Relaxed structures from a DFT study of Sr on Ga's site in ZnInGaO4 (R3m); ordered model

They can include metastable forms, forms that only their symmetry keeps from distorting, and reference structures, such as a clean host or a free molecule. Many lattices were held, and may come from another functional.

A supercell with the defect (8 Ga, 9 In, 36 O, 1 Sr and 9 Zn atoms, charge -1), relaxed in r2SCAN:
63
Lattice="-4.9757 -8.6182 0 -9.9514 0 0 3.3171 -3.8303 -8.603" pbc="T T T"
Zn -6.637 -3.83 -8.586
O -3.31 -7.656 -8.534
O -5.011 -10.543 -8.079
O -1.615 -10.532 -8.068
O -6.663 -7.683 -8.08
O 0.042 -7.68 -8.065
O -4.955 -4.748 -8.069
O -1.655 -4.739 -8.065
O -8.288 -10.529 -8.038
O 1.645 -4.794 -8.026
Sr -3.323 -7.667 -6.174
Ga -5.004 -10.585 -6.075
Ga -8.288 -10.53 -6.077
O -3.313 -9.916 -6.136
O -9.954 -9.577 -6.078
O -6.631 -9.574 -6.113
Ga -9.892 -7.656 -6.076
Ga -6.692 -7.659 -6.075
O -8.291 -6.691 -6.06
O -5.263 -6.532 -6.137
O -1.38 -6.542 -6.143
Ga -8.287 -4.784 -6.052
Ga -1.625 -4.739 -6.076
O -6.642 -3.836 -6.116
O -3.319 -3.832 -6.079
O 0.011 -3.835 -6.059
Ga -11.579 -10.592 -6.047
Ga -5.01 -4.733 -6.047
O -9.951 -7.677 -4.105
O -6.633 -7.696 -4.113
O -8.266 -4.772 -4.104
O -4.986 -4.758 -4.077
O -1.673 -4.779 -4.105
O -6.614 -1.938 -4.077
O -3.301 -1.906 -4.14
O -0.03 -1.896 -4.112
O -3.316 -7.66 -3.877
In -9.941 -9.573 -3.053
In -8.29 -6.711 -3.079
In -9.958 -3.823 -3.079
In -3.31 -3.821 -3.053
In -13.271 -9.579 -2.997
In -6.634 -9.575 -3.031
In -11.601 -6.697 -2.987
In -4.98 -6.702 -2.997
In -6.622 -3.823 -2.899
O -11.563 -8.633 -1.956
O -8.287 -8.616 -1.989
O -6.647 -5.806 -2.003
O -9.936 -5.736 -1.999
O -3.307 -5.696 -1.956
O -8.352 -2.853 -2.002
O -1.654 -2.868 -1.989
O -4.903 -2.83 -1.992
O -5.015 -8.64 -1.936
Zn -11.602 -8.607 -0.011
Zn -8.284 -8.615 -0.031
Zn -6.627 -5.804 -0.023
Zn -13.257 -5.741 -0.011
Zn -9.955 -5.745 -0.03
Zn -1.653 -2.863 -0.031
Zn -8.34 -2.835 -0.022
Zn -4.912 -2.834 -0.02

A supercell with the defect (24 Ga, 25 In, 100 O, 1 Sr and 25 Zn atoms, charge -1), relaxed in r2SCAN:
175
Lattice="-8.2929 -4.7879 8.603 0 9.5758 8.603 -8.2929 4.7879 -8.603" pbc="T T T"
Zn -8.293 4.788 -8.597
Ga -9.94 3.837 -6.052
Ga -6.645 3.837 -6.052
O -8.293 4.788 -6.123
Ga -8.293 6.69 -6.052
O -9.923 3.846 -4.103
O -6.662 3.846 -4.103
O -8.293 6.671 -4.103
In -9.951 1.914 -3.063
In -6.634 1.914 -3.063
In -11.611 4.788 -3.063
In -4.975 4.788 -3.063
In -9.952 7.661 -3.063
In -6.634 7.661 -3.063
In -13.268 1.915 -3.043
In -3.318 1.915 -3.043
In -8.293 10.532 -3.043
In -8.293 4.788 -2.877
O -8.293 2.798 -1.999
O -11.615 2.87 -2.005
O -4.971 2.87 -2.005
O -10.016 5.783 -1.999
O -6.57 5.783 -1.999
O -8.293 8.624 -2.004
Zn -8.293 2.8 -0.008
Zn -11.631 2.861 -0.038
Zn -4.955 2.861 -0.038
Zn -10.014 5.782 -0.008
Zn -6.572 5.781 -0.008
Zn -8.293 8.642 -0.038
O -8.293 4.788 0.083
O -10.015 1.878 0.517
O -6.571 1.878 0.517
O -11.674 4.751 0.517
O -4.912 4.751 0.517
O -9.952 7.734 0.517
O -6.634 7.734 0.517
O -13.291 1.902 0.555
O -3.295 1.903 0.555
O -8.293 10.559 0.555
O -8.293 2.511 2.412
O -10.264 5.926 2.412
O -6.322 5.926 2.412
Ga -11.632 -0.976 2.526
Ga -8.293 -0.956 2.53
Ga -4.954 -0.976 2.526
O -9.981 -0.061 2.525
O -6.604 -0.061 2.525
O -13.277 -0.006 2.52
O -3.309 -0.006 2.52
Ga -9.99 1.832 2.516
Ga -6.596 1.832 2.516
Ga -13.27 1.914 2.522
Ga -3.315 1.914 2.522
O -14.936 2.869 2.52
O -11.612 2.872 2.506
O -4.974 2.872 2.506
O -1.65 2.869 2.52
Ga -14.954 4.778 2.526
Ga -11.701 4.796 2.516
Sr -8.293 4.788 2.458
Ga -4.885 4.796 2.516
Ga -1.632 4.778 2.526
O -13.337 5.75 2.525
O -3.249 5.75 2.525
Ga -13.267 7.66 2.531
Ga -10.004 7.735 2.516
Ga -6.581 7.735 2.516
Ga -3.319 7.66 2.531
O -8.293 8.62 2.506
O -11.648 8.675 2.525
O -4.938 8.675 2.525
Ga -8.293 10.535 2.522
Ga -11.615 10.561 2.526
Ga -4.971 10.561 2.526
O -9.952 11.501 2.52
O -6.633 11.501 2.52
O -11.619 -0.968 4.482
O -8.293 -0.959 4.482
O -4.967 -0.968 4.482
O -13.261 1.919 4.464
O -9.96 1.915 4.492
O -6.626 1.915 4.492
O -3.324 1.919 4.464
O -14.94 4.785 4.482
O -11.614 4.78 4.492
O -4.972 4.78 4.492
O -1.646 4.785 4.482
O -13.269 7.661 4.482
O -9.947 7.667 4.492
O -6.639 7.667 4.492
O -3.316 7.661 4.482
O -11.614 10.546 4.482
O -8.293 10.525 4.464
O -4.971 10.546 4.482
O -8.293 4.788 4.757
In -9.957 0.002 5.543
In -6.629 0.002 5.543
In -11.612 2.871 5.55
In -4.974 2.871 5.55
In -13.27 5.74 5.543
In -3.316 5.74 5.543
In -11.606 8.622 5.543
In -8.293 8.621 5.55
In -4.98 8.622 5.543
In -8.293 -2.872 5.562
In -8.293 2.86 5.634
In -9.962 5.751 5.634
In -6.624 5.751 5.633
In -14.926 8.618 5.562
In -1.659 8.618 5.562
O -9.949 -1.915 6.615
O -6.637 -1.915 6.615
O -8.293 0.939 6.627
O -11.605 0.95 6.607
O -4.981 0.95 6.607
O -13.272 3.838 6.607
O -3.314 3.838 6.607
O -14.926 6.705 6.615
O -11.626 6.712 6.627
O -4.96 6.712 6.627
O -1.66 6.705 6.615
O -13.27 9.573 6.615
O -9.96 9.575 6.607
O -6.626 9.575 6.607
O -3.316 9.573 6.615
O -10.003 3.801 6.677
O -6.583 3.801 6.677
O -8.293 6.762 6.676
Zn -9.942 -1.919 8.589
Zn -6.644 -1.919 8.589
Zn -11.588 0.956 8.571
Zn -8.293 0.956 8.595
Zn -4.998 0.956 8.571
Zn -9.964 3.823 8.627
Zn -6.622 3.823 8.627
Zn -13.259 3.85 8.571
Zn -3.327 3.85 8.571
Zn -14.926 6.713 8.589
Zn -11.611 6.704 8.595
Zn -8.293 6.717 8.627
Zn -4.974 6.704 8.595
Zn -1.66 6.713 8.589
Zn -13.276 9.569 8.589
Zn -9.964 9.557 8.571
Zn -6.622 9.557 8.571
Zn -3.309 9.569 8.589
O -8.293 -2.872 9.164
O -9.937 -0.01 9.154
O -6.649 -0.01 9.154
O -11.627 2.863 9.172
O -8.293 2.868 9.169
O -4.959 2.863 9.172
O -9.956 5.748 9.169
O -6.63 5.748 9.169
O -13.27 5.763 9.154
O -3.316 5.764 9.154
O -14.926 8.618 9.164
O -11.627 8.61 9.154
O -8.293 8.638 9.172
O -4.959 8.61 9.154
O -1.659 8.618 9.164
O -8.293 0.964 11.118
Ga -8.293 2.875 11.138
O -9.95 3.831 11.114
O -6.636 3.831 11.114
Ga -9.95 5.744 11.138
Ga -6.636 5.745 11.138
O -11.604 6.7 11.118
O -8.293 6.702 11.114
O -4.981 6.7 11.118
O -8.293 2.877 13.088
O -9.948 5.743 13.088
O -6.638 5.743 13.088
O -8.293 4.788 15.23

A supercell with the defect (8 Ga, 9 In, 36 O, 1 Sr and 9 Zn atoms, charge -1), relaxed in HSE06:
63
Lattice="-4.9688 -8.6062 0 -9.9376 0 0 3.3125 -3.825 -8.6122" pbc="T T T"
Zn 3.307 -3.827 -8.611
O -3.31 -7.648 -8.514
O -5.004 -10.531 -8.09
O -1.621 -10.521 -8.079
O -6.654 -7.673 -8.09
O 0.032 -7.667 -8.073
O -4.954 -4.747 -8.079
O -1.656 -4.743 -8.073
O -8.279 -10.516 -8.043
O 1.642 -4.788 -8.032
Sr -3.318 -7.656 -6.168
Ga -11.571 -10.578 -6.06
Ga -4.995 -10.572 -6.084
Ga -8.28 -10.518 -6.085
O -3.312 -9.901 -6.138
O -9.945 -9.564 -6.088
O -6.622 -9.562 -6.117
Ga -9.882 -7.643 -6.083
Ga -6.683 -7.647 -6.084
O -8.282 -6.688 -6.071
O -5.258 -6.527 -6.139
O -1.379 -6.534 -6.131
Ga -8.28 -4.781 -6.065
Ga -5.008 -4.734 -6.06
Ga -1.623 -4.737 -6.083
O -6.633 -3.831 -6.113
O -3.317 -3.832 -6.089
O 0.005 -3.83 -6.071
O -9.935 -7.67 -4.109
O -6.629 -7.685 -4.118
O -8.266 -4.773 -4.118
O -4.975 -4.758 -4.088
O -1.672 -4.77 -4.109
O -6.607 -1.93 -4.087
O -3.301 -1.906 -4.149
O -0.032 -1.899 -4.117
O -3.315 -7.652 -3.877
In -9.93 -9.562 -3.064
In -8.281 -6.705 -3.088
In -9.947 -3.82 -3.088
In -3.308 -3.819 -3.065
In -13.254 -9.569 -3.008
In -6.628 -9.564 -3.049
In -11.586 -6.69 -3.001
In -4.976 -6.695 -3.008
In -6.616 -3.821 -2.946
O -11.549 -8.623 -1.972
O -8.276 -8.609 -2.006
O -5.013 -8.632 -1.956
O -6.639 -5.788 -2.027
O -9.926 -5.731 -2.017
O -3.304 -5.691 -1.972
O -8.332 -2.857 -2.027
O -1.656 -2.863 -2.006
O -4.908 -2.834 -2.019
Zn -11.588 -8.6 -0.018
Zn -8.278 -8.607 -0.041
Zn -6.623 -5.792 -0.039
Zn -9.943 -5.739 -0.039
Zn -3.305 -5.734 -0.018
Zn -1.656 -2.864 -0.041
Zn -8.328 -2.838 -0.038
Zn -4.916 -2.837 -0.042

A supercell with the defect (8 Ga, 9 In, 36 O, 1 Sr and 9 Zn atoms, charge -1), relaxed in PBEsol:
63
Lattice="-4.9748 -8.6167 0 -9.9497 0 0 3.3166 -3.8296 -8.5971" pbc="T T T"
Zn 3.31 -3.832 -8.588
O -3.313 -7.657 -8.535
O -5.012 -10.545 -8.083
O -1.618 -10.533 -8.07
O -6.664 -7.683 -8.083
O 0.038 -7.68 -8.068
O -4.958 -4.75 -8.07
O -1.658 -4.742 -8.068
O -8.29 -10.53 -8.041
O 1.642 -4.795 -8.028
Sr -3.325 -7.668 -6.178
Ga -5.003 -10.586 -6.077
Ga -8.29 -10.531 -6.079
O -3.315 -9.909 -6.143
O -9.956 -9.577 -6.08
O -6.631 -9.574 -6.116
Ga -9.894 -7.654 -6.077
Ga -6.692 -7.657 -6.077
O -8.292 -6.693 -6.061
O -5.258 -6.537 -6.143
O -1.389 -6.547 -6.146
Ga -8.289 -4.786 -6.053
Ga -1.626 -4.742 -6.077
O -6.644 -3.838 -6.12
O -3.321 -3.836 -6.081
O 0.008 -3.837 -6.06
Ga -11.582 -10.593 -6.046
Ga -5.013 -4.737 -6.047
O -9.953 -7.677 -4.107
O -6.634 -7.694 -4.114
O -8.267 -4.773 -4.104
O -4.99 -4.761 -4.077
O -1.675 -4.782 -4.107
O -6.618 -1.941 -4.077
O -3.304 -1.908 -4.142
O -0.03 -1.898 -4.114
O -3.319 -7.662 -3.886
In -9.942 -9.574 -3.057
In -8.292 -6.712 -3.081
In -9.959 -3.825 -3.081
In -3.312 -3.824 -3.057
In -13.271 -9.579 -2.999
In -6.636 -9.576 -3.037
In -11.603 -6.699 -2.99
In -4.981 -6.704 -3
In -6.624 -3.825 -2.897
O -11.565 -8.634 -1.961
O -8.288 -8.617 -1.994
O -6.649 -5.807 -2.003
O -9.937 -5.738 -2.003
O -3.31 -5.698 -1.962
O -8.353 -2.855 -2.003
O -1.657 -2.869 -1.994
O -4.905 -2.832 -1.995
O -5.017 -8.641 -1.942
Zn -11.603 -8.609 -0.016
Zn -8.286 -8.616 -0.039
Zn -6.629 -5.804 -0.024
Zn -9.956 -5.746 -0.036
Zn -3.308 -5.742 -0.017
Zn -1.656 -2.865 -0.039
Zn -8.341 -2.837 -0.023
Zn -4.917 -2.838 -0.024
